First-principles data

Crystal	Symmetry	System	Theory	Remark	Result	experiment
tetragonal PbSe₅Sr₄	No. 139	-	LAK	-	calculated Eg^dir 1.930 eV	-
SrPbZn2Cl8	I-4	-	hybrid DFT (HSE06)	-	calculated Eg^dir 5.490 eV; median energy of optical transitions 9.888 eV	-
triclinic C₄H₈N₁₀O₈	No. 2	-	DFT (LDA)	-	calculated Eg^dir 2.690 eV	-
tetragonal GeO₈Zr₃	No. 121	-	hybrid DFT (HSE06)	-	calculated Eg^dir 5.981 eV; directionally averaged hole effective mass (harmonic mean) 1.911 m_0	-
C2Cl4N3P	Cmcm	at 1.5 GPa	DD-RSH-CAM	-	calculated Eg^dir 6.880 eV	-
orthorhombic MoO₃	No. 63	-	evGW@r²SCAN	-	calculated Eg^dir 1.894 eV	MoO3 (orthorhombic alpha-MoO3, Pnma): smallest direct gap = 3.2 eV (nanostructure, diffuse reflectance spectroscopy)
triclinic C₆H₄S₄	No. 2	at 3 GPa	HSE06+D3	-	calculated Eg^dir 2.410 eV; directionally averaged hole effective mass (harmonic mean) 1.793 m_0	-
rhombohedral NaNbO₆Sc₂	No. 146	-	hybrid DFT (HSE06)	-	calculated Eg^dir 5.501 eV; median energy of optical transitions 9.858 eV	-
monoclinic ordered In₀.₂₅Al₀.₇₅N	No. 6	+1% biaxial strain in the (001) plane	optB88-vdW	-	calculated Eg^dir 2.200 eV	-
rhombohedral Ba₆MoO₁₈W₃	No. 146	-	DSH	-	calculated Eg^dir 5.818 eV	-
trigonal CaSn₂Te₃	No. 164	+2% biaxial strain in the (0001) plane	GLLB-SC	-	calculated Eg^dir 1.108 eV	-
monoclinic AgAs₂La₂O	No. 12	-0.8% uniaxial strain along [001]	hybrid DFT (HSE06)	-	calculated Eg^dir 0.516 eV; E_strained − E_unstrained 0.253 meV per atom; uniaxial normal stress (compression negative) -0.384 GPa	-
monoclinic AlCl₃	No. 14	at 8 GPa	GW (G₀W₀@r²SCAN)	-	calculated Eg^dir 6.755 eV	-
SnGe3O8	C2/m	-2% uniaxial strain along [100]	HSE06@PBE	-	calculated Eg^dir 3.219 eV	-
cinnabar (HgS)	-	+0.75% biaxial strain in the (11-20) plane	HSE06+D3	doubtful: two programs disagree under rev-vdW-DF2	calculated Eg^dir 2.650 eV	unstrained HgS (P3121): band gap = 2.0 eV (red form)
rhombohedral ordered ZnS₀.₅Se₀.₅	No. 160	at 3 GPa	HSE06@PBE	-	calculated Eg^dir 2.690 eV	-